Calculated properties

When MgCoIrSn in F-43m ((110) in-plane biaxial strain of -1.5%) is calculated with PBEsol, the volume is 14.5 Å³/atom.
When RuVMo2N2 in Amm2 is calculated with HISS, the volume is 11.3 Å³/atom.
When Si3Se4 in C2/m is calculated with r²SCAN, the volume is 21.1 Å³/atom.
We ran MS-B86bl on In2FeCo9N3 in P-3m1 and found that its volume is 10.9 Å³/atom.
We ran MACE-MPA-0 (machine-learned potential) on Ti4GaC2Se in P-6m2 and found that its volume is 13.6 Å³/atom.
We ran r²SCAN-L on CsPbBr3 in R-3c and found that its volume is 40.6 Å³/atom. Experiment gives CsPbBr3 (Pnma) a volume of 39.66 Å³/atom (293 K, diffraction).
When Cs3SbO4 in Imm2 is calculated with HSE06, the volume is 27.2 Å³/atom.
We ran HSE06 on NbMo in Pm-3m and found that its volume is 16.4 Å³/atom.